{"compound": "ordered Sn0.125Si0.875C", "space_group": "Fmm2", "system": "In incorporated on the Si sublattice (site 1 of 3), 1 out of 14", "method": "LDA", "calculated largest spacing between adjacent energy levels near the Fermi level [eV]": 0.815, "calculated electronic gap between occupied and empty levels [eV]": 0.000}
{"compound": "Ge2 N2 O1", "space_group": "Cmc2_1", "system": "Si incorporated on the Ge sublattice, 1 out of 16", "method": "DD-r²SCANH", "calculated largest spacing between adjacent energy levels near the Fermi level [eV]": 5.693, "calculated electronic gap between occupied and empty levels [eV]": 5.693}
{"compound": "RhTeBr", "system": "sheet", "method": "mTASK", "calculated largest spacing between adjacent energy levels near the Fermi level [eV]": 1.662, "calculated electronic gap between occupied and empty levels [eV]": 1.662}
{"compound": "BaGa2Se4", "space_group": "Cccm", "system": "I substituting for Se (site 1 of 2), 1 in 16", "method": "r²SCAN+D3(BJ)", "calculated largest spacing between adjacent energy levels near the Fermi level [eV]": 1.893, "calculated electronic gap between occupied and empty levels [eV]": 0.000}
{"compound": "PtSi3As2", "space_group": "P1", "system": "Au substituting for Pt (site 2 of 2), 1 in 6", "method": "TASK", "calculated largest spacing between adjacent energy levels near the Fermi level [eV]": 0.576, "calculated electronic gap between occupied and empty levels [eV]": 0.000}
{"compound": "Fr2CoF6", "space_group": "Fm-3m", "system": "Cs substituting for Fr, 12.5% Cs", "method": "TPSSh", "remark": "doubtful: the run may have ended in a false, metastable or unconverged electronic or spin state", "calculated largest spacing between adjacent energy levels near the Fermi level [eV]": 2.053, "calculated electronic gap between occupied and empty levels [eV]": 2.053, "net magnetic moment of the simulation cell (spin only) [μ_B]": 4, "maximum atom-resolved spin moment [μ_B]": 0.991}
{"compound": "WMoS4", "space_group": "P-6m2", "system": "Bi substituting for S (next to 3 Mo), 1 in 16", "method": "HSE06+D3(BJ)", "remark": "doubtful: the moment doesn't fit the electron count, so bands are partly filled on this k-mesh", "calculated largest spacing between adjacent energy levels near the Fermi level [eV]": 0.882, "calculated electronic gap between occupied and empty levels [eV]": 0.000, "net magnetic moment of the simulation cell (spin only) [μ_B]": 0.500, "maximum atom-resolved spin moment [μ_B]": 0.109, "experiment": "undoped WMoS4 (alloy, P63/mmc): band gap = 1.4 eV (photoluminescence at ambient conditions)"}
{"compound": "O6 Pt1 Sr2 Ti1", "space_group": "I4/m", "system": "Ga incorporated on the Pt sublattice, 1 out of 4", "method": "r2SCAN", "remark": "doubtful: the moment doesn't fit the electron count, so bands are partly filled on this k-mesh", "calculated largest spacing between adjacent energy levels near the Fermi level [eV]": 1.441, "calculated electronic gap between occupied and empty levels [eV]": 0.000}
{"compound": "Cd3 Se7 Zn4", "space_group": "R3", "system": "neutral Se-site vacancy (next to 1 Cd and 3 Zn), cell size N_atoms = 28", "method": "LDA", "calculated largest spacing between adjacent energy levels near the Fermi level [eV]": 1.145, "calculated electronic gap between occupied and empty levels [eV]": 1.145}
{"compound": "β-Y2Si2O7", "space_group": "C2/m", "system": "Ag incorporated on the Y sublattice, with 16.7% silver", "method": "HSE06", "calculated largest spacing between adjacent energy levels near the Fermi level [eV]": 4.236, "calculated electronic gap between occupied and empty levels [eV]": 2.125, "net magnetic moment of the simulation cell (spin only) [μ_B]": 2, "maximum atom-resolved spin moment [μ_B]": 0.872}
{"compound": "černýite (Cu2CdSnS4)", "system": "Co incorporated on the Cu sublattice, 1 out of 8", "method": "sX-LDA", "remark": "doubtful: the moment doesn't fit the electron count, so bands are partly filled on this k-mesh", "calculated largest spacing between adjacent energy levels near the Fermi level [eV]": 1.135, "calculated electronic gap between occupied and empty levels [eV]": 0.000, "net magnetic moment of the simulation cell (spin only) [μ_B]": 2.75, "maximum atom-resolved spin moment [μ_B]": 2.764, "experiment": "undoped Cu2CdSnS4 (tetragonal, I-42m): band gap = 1.39 eV"}
{"compound": "Cd1 S2 Se1 Zn2", "space_group": "Cm", "system": "neutral Cd-site vacancy (next to 3 S and 1 Se), cell size N_atoms = 36", "method": "r2SCAN", "remark": "doubtful: the moment doesn't fit the electron count, so bands are partly filled on this k-mesh", "calculated largest spacing between adjacent energy levels near the Fermi level [eV]": 1.620, "calculated electronic gap between occupied and empty levels [eV]": 0.000}
{"compound": "Cd3 Hg1 Te6 Zn2", "space_group": "P3m1", "system": "neutral Hg-on-Te antisite (site 4 of 6), cell size N_atoms = 36", "method": "LDA", "calculated largest spacing between adjacent energy levels near the Fermi level [eV]": 0.232, "calculated electronic gap between occupied and empty levels [eV]": 0.000}
{"compound": "B2 Ba1 Fe2 O7", "space_group": "R32", "system": "Mn incorporated on the Fe sublattice, 1 out of 6", "method": "DD-RSH-CAM", "remark": "not the ground state", "calculated largest spacing between adjacent energy levels near the Fermi level [eV]": 6.259, "calculated electronic gap between occupied and empty levels [eV]": 6.259, "net magnetic moment of the simulation cell (spin only) [μ_B]": 29, "maximum atom-resolved spin moment [μ_B]": 4.239}
{"compound": "Al1 Ga7 Se6 Te2", "space_group": "P3m1", "method": "r²SCAN+D3(BJ)", "calculated largest spacing between adjacent energy levels near the Fermi level [eV]": 1.110, "calculated electronic gap between occupied and empty levels [eV]": 1.110}
{"compound": "Al3 Ga5 S4 Se4", "space_group": "P3m1", "system": "Sb incorporated on the S sublattice (site 1 of 4), 1 out of 12", "method": "HSE06+D3(BJ)", "calculated largest spacing between adjacent energy levels near the Fermi level [eV]": 0.640, "calculated electronic gap between occupied and empty levels [eV]": 0.172, "maximum atom-resolved spin moment [μ_B]": 0.210}
{"compound": "B2 Cu2 S3 Se1", "space_group": "C2", "method": "HSE06", "calculated largest spacing between adjacent energy levels near the Fermi level [eV]": 2.559, "calculated electronic gap between occupied and empty levels [eV]": 2.559}
{"compound": "Al4 As6 Ga1 In1", "space_group": "Cm", "method": "HSE06", "calculated largest spacing between adjacent energy levels near the Fermi level [eV]": 1.858, "calculated electronic gap between occupied and empty levels [eV]": 1.858}
{"compound": "Cu3 Se2 Te2 V1", "space_group": "Cmm2", "system": "neutral Cu-on-Te antisite, cell size N_atoms = 32", "method": "HSE06", "remark": "doubtful", "calculated largest spacing between adjacent energy levels near the Fermi level [eV]": 1.092}
{"compound": "CaF2", "space_group": "Fm-3m", "system": "Co substituting for Ca, 1 in 8", "method": "HSE06", "remark": "doubtful", "calculated largest spacing between adjacent energy levels near the Fermi level [eV]": 6.145, "experiment": "undoped CaF2 (Fm-3m): band gap = 12.0 eV (approximate value)"}
{"compound": "FeSi-type RuSi", "space_group": "P2_13", "system": "Br incorporated on the Si sublattice, 1 out of 16", "method": "HSE06", "calculated largest spacing between adjacent energy levels near the Fermi level [eV]": 0.355, "calculated electronic gap between occupied and empty levels [eV]": 0.000, "experiment": "undoped RuSi (P213): band gap = 0.26 eV (electrical transport)"}
{"compound": "Be3 S2 Se2 Zn1", "space_group": "Cmm2", "system": "Br incorporated on the S sublattice, 1 out of 8", "method": "PBEsol+D3(BJ)", "calculated largest spacing between adjacent energy levels near the Fermi level [eV]": 2.399, "calculated electronic gap between occupied and empty levels [eV]": 0.000}
{"compound": "B1 La1 S3", "space_group": "C2/m", "system": "Si incorporated on the B sublattice, 1 out of 8", "method": "LDA", "calculated largest spacing between adjacent energy levels near the Fermi level [eV]": 1.737, "calculated electronic gap between occupied and empty levels [eV]": 0.000, "experiment": "undoped B1 La1 S3 (Pna21): band gap = 2.9 eV (powder, diffuse reflectance)"}
{"compound": "NaLiTa2S4", "space_group": "P-3m1", "method": "HSE06", "calculated largest spacing between adjacent energy levels near the Fermi level [eV]": 1.071, "calculated electronic gap between occupied and empty levels [eV]": 1.071}
{"compound": "La4 Mn1 O1 S6", "space_group": "P6_3mc", "system": "N incorporated on the O sublattice, 1 out of 4", "method": "HSE06", "remark": "not the ground state", "calculated largest spacing between adjacent energy levels near the Fermi level [eV]": 2.859, "calculated electronic gap between occupied and empty levels [eV]": 0.000, "net magnetic moment of the simulation cell (spin only) [μ_B]": 19, "maximum atom-resolved spin moment [μ_B]": 4.435}
{"compound": "Ge1 Rh1 Te3", "system": "nanosheet", "method": "HSEsol", "calculated largest spacing between adjacent energy levels near the Fermi level [eV]": 1.095, "calculated electronic gap between occupied and empty levels [eV]": 1.095}
{"compound": "In2Ga6Se7S", "space_group": "P3m1", "method": "DD-PBE0", "calculated largest spacing between adjacent energy levels near the Fermi level [eV]": 1.586, "calculated electronic gap between occupied and empty levels [eV]": 1.586}
{"compound": "F6 La1 Na1 Sr1", "space_group": "P3", "method": "DD-r²SCANH", "calculated largest spacing between adjacent energy levels near the Fermi level [eV]": 12.54, "calculated electronic gap between occupied and empty levels [eV]": 12.54}
{"compound": "HgZnTe2", "space_group": "P1", "system": "neutral Te vacancy (site 5 of 6), 24-atom cell", "method": "HSE06", "calculated largest spacing between adjacent energy levels near the Fermi level [eV]": 1.386, "calculated electronic gap between occupied and empty levels [eV]": 1.386}
{"compound": "Ge1 O8 P2 Sr1", "space_group": "C2/c", "system": "Sb incorporated on the P sublattice, 1 out of 8", "method": "HSE06", "calculated largest spacing between adjacent energy levels near the Fermi level [eV]": 5.429, "calculated electronic gap between occupied and empty levels [eV]": 5.429}
{"compound": "ZnC4H4O4", "space_group": "C2", "method": "HSE06", "calculated largest spacing between adjacent energy levels near the Fermi level [eV]": 6.971, "calculated electronic gap between occupied and empty levels [eV]": 6.971}
{"compound": "Ba4 O6 Pt1", "space_group": "R-3c", "method": "PBEsol", "calculated largest spacing between adjacent energy levels near the Fermi level [eV]": 1.813, "calculated electronic gap between occupied and empty levels [eV]": 1.813}